zinc-blende BN, -1% biaxial strain parallel to (001)
functional: GW (G0W0@LDA)
computed bandgap energy: 6.20 eV
experiment: unstrained BN (cubic, F-43m): band gap 6.5 eV (300 K)

CoAgNi in P3m1, #156
functional: vdW-DF
remark: doubtful
computed bandgap energy: 0.00 eV

Ga3Al2N5 in R3m, #160, +1.5% biaxial strain parallel to (0001)
functional: HSE06 hybrid DFT
computed bandgap energy: 3.51 eV
experiment: Al0.4Ga0.6N (alloy, wurtzite, P63mc): band gap 4.22 eV (film, 295 K, optical transmission)

GeSiO4 in F-43m, #216
functional: HSE06@PBE
computed bandgap energy: 6.20 eV

rock-salt NaI
functional: RPBE
computed bandgap energy: 3.81 eV
experiment: band gap 5.8 eV

W2Mo5CrN8 in Pm, #6, -2% axial strain in the [010] direction
functional: MS2
computed bandgap energy: 0.00 eV

GeSi3O8 in C2, #5, under 16 GPa
functional: HSE06@PBE
computed bandgap energy: 6.73 eV

TaPbGe2 in P-4m2
functional: DFT (PBEsol)
computed bandgap energy: 0.00 eV

M'-type YTaO4
functional: DFT (PBEsol)
computed bandgap energy: 4.03 eV
experiment: optical gap 5.1 eV (at an unstated temperature, from absorption and luminescence, on a powder)

h-ScN in P63/mmc
functional: B3LYP
computed bandgap energy: 1.89 eV
experiment: ScN (Fm-3m): band gap 0.9 eV

B3PAsSb in Imm2, #44
functional: r2SCAN+rVV10
computed bandgap energy: 0.61 eV

MgZn5O6 in P-3m1, #164, -2% axial strain in the [11-20] direction
functional: PBEsol0
computed bandgap energy: 3.43 eV

TiTa in P4/mmm, #123
functional: PW91
computed bandgap energy: 0.00 eV

MoS2, sheet, +0.5% biaxial strain in its plane
functional: HSE06 hybrid DFT
computed bandgap energy: 2.25 eV

Mo3ReS8 in Pmm2, #25, +0.8% biaxial strain parallel to (010)
functional: r2SCAN+D3(BJ)
computed bandgap energy: 0.00 eV

SrCaS2 in P4/mmm
functional: GLLB-SC
computed bandgap energy: 4.85 eV

Sn3Sb4 in P63/m, #176, under 1.5 GPa
functional: HSE06 hybrid DFT
computed bandgap energy: 0.00 eV

PtSeTe, free-standing 2D crystal
functional: PBE+D3(BJ)
computed bandgap energy: 0.00 eV

ZnSnO2 in Pmm2
functional: PBE0@PBE
computed bandgap energy: 2.70 eV

PbGeSi4N8 in I-4, #82
functional: PBE0
computed bandgap energy: 3.77 eV

Hf3Zr in Pmm2, #25
functional: DFT (PBEsol)
computed bandgap energy: 0.00 eV

InAlO3 in R32, #155
functional: HSE06@PBE
computed bandgap energy: 3.90 eV

MgCdSe2 in P3m1
functional: HSE06@PBE
computed bandgap energy: 2.11 eV

CaCl2, sheet, +3% uniaxial strain in its plane, at right angles to a shortest lattice vector
functional: HSE06@PBE
computed bandgap energy: 7.53 eV